Computed values

* stannite silver zinc tin sulfide, (001) surface plane: r2SCAN+rVV10 VBM depth below vacuum 5.3 eV
* 1T-molybdenum(IV) sulfide, (01-12) surface plane: r2SCAN+rVV10 (remark: perhaps lowered by a distortion) surface energy γ 0.3 J/m2
* Sc<sub>5</sub>Ga<sub>3</sub> (C2/m), (10-1) surface plane: r2SCAN meta-GGA surface energy γ 1.4 J/m2
* CuTh4Se3 (I4/mmm): r2SCAN+rVV10 compression modulus 102 GPa
* CaNi<sub>2</sub>Ge<sub>2</sub> (I4/mmm): Meep, on r2SCAN+rVV10 extinction ratio of the wire grid at 193 nm 22.1 dB, wire-grid polarizer transmittance at 193 nm 28 %
* MgNi<sub>4</sub>Al<sub>3</sub> (R-3m): r2SCAN, from the optical spectrum conduction-electron plasma energy 6.56 eV
* zinc-blende gallium(III) arsenide (F-43m): r2SCAN+rVV10, without spin-orbit coupling, over all directions electron effective mass 0.06 m_e; vs observed: electron mass = 0.068 m_e (Γ valley)
* Fe<sub>2</sub>Pt<sub>3</sub>Al (Cmmm), (010) surface plane: r2SCAN meta-GGA work function 4.9 eV
* Al<sub>2</sub>TeSe<sub>2</sub> (I4<sub>1</sub>md): r2SCAN+rVV10 shear modulus of elasticity 20 GPa, modulus of elasticity 49 GPa
* aluminium tantalate (AlTaO<sub>4</sub>) (C2/m): DFT (PBEsol) formation enthalpy -3.0 eV/atom
* LaAg<sub>2</sub>Sb<sub>2</sub> (Cmcm), (131) surface plane: r2SCAN+rVV10 work function 3.9 eV
* Cs<sub>3</sub>Bi<sub>7</sub>Se<sub>12</sub> (Cm): r2SCAN meta-GGA cell volume per atom 34 Å³/atom; vs observed: volume = 33.29 Å³/atom (293 K, diffraction)
* RbSn<sub>3</sub>As<sub>3</sub> (Pnma): r2SCAN+rVV10 lattice thermal conductivity along the a axis at 300 K from the Boltzmann transport equation with r2SCAN 0.89 W/m-K, κ<sub>lat</sub>,b (300 K, BTE, r2SCAN) 3.50 W/m-K, lattice thermal conductivity κ<sub>L</sub> in the c direction at 300 K from the phonon BTE with the r2SCAN functional 0.45 W/m-K, phonon MFP at 50% of cumulative κ<sub>L</sub> at 300 K from the Boltzmann transport equation with r2SCAN 18.4 nm, κ<sub>L</sub> (avg., isotopically pure, 300 K, r2SCAN-BTE) 1.65 W/m-K, four-phonon (4ph) share of scattering among the phonons responsible for heat transport at 300 K from the Peierls–Boltzmann equation in r2SCAN 11.8 %
* pyrite-type rhodium ditelluride, (201) surface plane: r2SCAN meta-GGA work function 4.8 eV
* Y<sub>4</sub>GeN<sub>3</sub> (P6<sub>3</sub>/mmc): r2SCAN meta-GGA formation enthalpy -1.6 eV/atom
* PbAl<sub>4</sub>O<sub>8</sub> (C2/m): HSE06 hybrid DFT largest principal value of the lattice thermal conductivity tensor at 300 K (HSE06, phonon BTE) 21.96 W/m-K